According to HSE06@PBE, ordered Ga<sub>0.5</sub>Al<sub>0.5</sub>P<sub>0.75</sub>As<sub>0.25</sub> in Amm2, orthorhombic (-1.2% [010] uniaxial strain) has a theoretical energy gap of 2.03 eV.

According to DFT (PBE), KScZr<sub>2</sub>O<sub>6</sub> (potassium scandium zirconium oxide) in Amm2, orthorhombic has a theoretical energy gap of 3.39 eV.

At the DFT (PBEsol) level, LaAgTa<sub>2</sub>O<sub>7</sub> (lanthanum silver tantalum oxide) in I-4m2, tetragonal (-1% [110] uniaxial strain) shows a theoretical energy gap of 1.38 eV.

According to PBE+D3(BJ), ordered W<sub>0.5</sub>Mo<sub>0.5</sub>STe in Pm, monoclinic (-1.6% [010] uniaxial strain) has a theoretical energy gap of 0.00 eV.

At the DFT (LDA) level, wurtzite MgTe in P63mc shows a theoretical energy gap of 2.28 eV. Experiment gives it a band gap of 3.49 eV (β, wurtzite, direct).

According to HSE06@PBE, ordered ZnS<sub>0.4</sub>Se<sub>0.2</sub>Te<sub>0.4</sub> in F222, orthorhombic has a theoretical energy gap of 1.73 eV.

At the GW (G₀W₀@PBE) level, 1T-HfS<sub>2</sub> (biaxially strained by -2.4% in the (0001) plane) shows a theoretical energy gap of 1.60 eV. Measurements on unstrained HfS2 (1T octahedral layered, P-3m1) find a band gap of 1.96 eV.

According to GW (G₀W₀@LDA), rock-salt AgCl (biaxially strained by +1% in the (001) plane) has a theoretical energy gap of 2.32 eV. When unstrained AgCl (Fm-3m) is measured, the band gap is 3.33 eV.

According to DFT (r2SCAN), Zn3InScO6 in R3m has a theoretical energy gap of 1.47 eV.

According to hybrid DFT (HSE06), ordered Cd<sub>0.25</sub>Zn<sub>0.75</sub>S in P3m1, trigonal (under biaxial strain of +2% in the (0001) plane, other dimensions fixed) has a theoretical energy gap of 2.76 eV. When Cd0.25Zn0.75S (alloy, P63mc) is measured, the band gap is 3.2 eV (film, optical absorption).

According to PBE+D3, In2GaAlO6 in R3 has a theoretical energy gap of 2.22 eV.

According to WC, ordered In<sub>0.4</sub>Ga<sub>0.6</sub>P<sub>0.2</sub>Sb<sub>0.8</sub> in R3m, rhombohedral (under biaxial strain of -3% in the (10-10) plane, other dimensions fixed) has a theoretical energy gap of 0.00 eV.

According to WC, ordered Mg<sub>0.5</sub>Zn<sub>0.5</sub>O in P-3m1, trigonal has a theoretical energy gap of 1.94 eV. Experiment gives Mg0.5Zn0.5O (alloy) a band gap of 4.5 eV (film, metastable solid solution).

According to DFT (PBEsol), AgCuIn<sub>2</sub>Se<sub>4</sub> (silver copper indium selenide) in I-4, tetragonal has a theoretical energy gap of 0.00 eV. In experiments on AgCuIn2Se4 (alloy, I-42d), the band gap is 1.09 eV (film, 300 K, optical transmission).

According to HSE06@PBE, GeSiO4 in P63 has a theoretical energy gap of 6.28 eV.

According to GLLB-SC, ordered Ge<sub>0.25</sub>Si<sub>0.75</sub>O<sub>2</sub> in Cmmm, orthorhombic has a theoretical energy gap of 6.42 eV.

According to hybrid DFT (HSE06), GeBiSbS<sub>4</sub> in R3m, rhombohedral has a theoretical energy gap of 0.36 eV.

At the DFT (r2SCAN) level, K<sub>2</sub>AgI<sub>3</sub> (potassium silver iodide) in P-3m1, trigonal shows a theoretical energy gap of 3.13 eV.

At the HSE06@PBE level, ordered AgIn<sub>0.5</sub>Ga<sub>0.5</sub>Se<sub>2</sub> in I-4, tetragonal shows a theoretical energy gap of 1.04 eV. When AgIn0.5Ga0.5Se2 (alloy, I-42d) is measured, the band gap is 1.4 eV (optical transmission edge).

At the mBJ level, ordered Sc<sub>0.6</sub>In<sub>0.2</sub>Al<sub>0.2</sub>N in Cm, monoclinic shows a theoretical energy gap of 2.12 eV.

At the DFT (LDA) level, Pb2Ag2CTe in P-6m2 (on the lattice of Ba2Ag2CTe) shows a theoretical energy gap of 0.00 eV.

At the HSE06@PBE level, a sheet of SnSe2 (-1.2% uniaxial strain in its plane, at right angles to a shortest lattice vector) shows a theoretical energy gap of 1.29 eV.

At the HSE06@PBE level, W<sub>2</sub>MoO<sub>9</sub> (tungsten molybdenum oxide) in Cmmm, orthorhombic (biaxially strained by +2% in the (010) plane) shows a theoretical energy gap of 1.79 eV.

According to PBE0@PBE, chalcopyrite AgAlSe<sub>2</sub> in I-42d, tetragonal has a theoretical energy gap of 2.79 eV. Measurements on it find a band gap of 2.55 eV (chalcopyrite).

At the DFT (PBE) level, ScYAl2O6 in P4/mmm shows a theoretical energy gap of 1.79 eV.

According to HSE03, 2H-AgGaO2 in P63/mmc has a theoretical energy gap of 1.69 eV. When AgGaO2 (α, delafossite, R-3m) is measured, the band gap is 2.38 eV.

According to PBE+D3(BJ), MgCd<sub>2</sub>PAs in P3m1, trigonal has a theoretical energy gap of 0.24 eV.

At the GLLB-SC level, ilmenite-type ZnTiO3 in R-3 shows a theoretical energy gap of 5.16 eV. Experimentally, it has a band gap of 3.06 eV.

At the DFT (PBEsol) level, KCuCrN<sub>2</sub> (potassium copper chromium nitride) in P-4m2, tetragonal shows a theoretical energy gap of 0.00 eV.

At the WC level, stishovite (SiO<sub>2</sub>) in P4<sub>2</sub>/mnm, tetragonal shows a theoretical energy gap of 5.24 eV. In the lab, SiO2 (P42/mnm) shows an optical gap of 8.75 eV (single crystal, 290 K, optical absorption threshold).

At the DFT (r2SCAN) level, AgLiTaNbO<sub>6</sub> in R3, rhombohedral (using the NaLiTaNbO<sub>6</sub> cell parameters) shows a theoretical energy gap of 2.50 eV.

At the hybrid DFT (HSE06) level, ordered Si<sub>0.5</sub>Ge<sub>0.5</sub> in Pm, monoclinic shows a theoretical energy gap of 0.86 eV. Experimentally, Si0.5Ge0.5 (alloy, amorphous) has an optical gap of 1.45 eV (film, hydrogenated a-Si,Ge:H, about 50 at.% Ge, glow discharge, Tauc plot).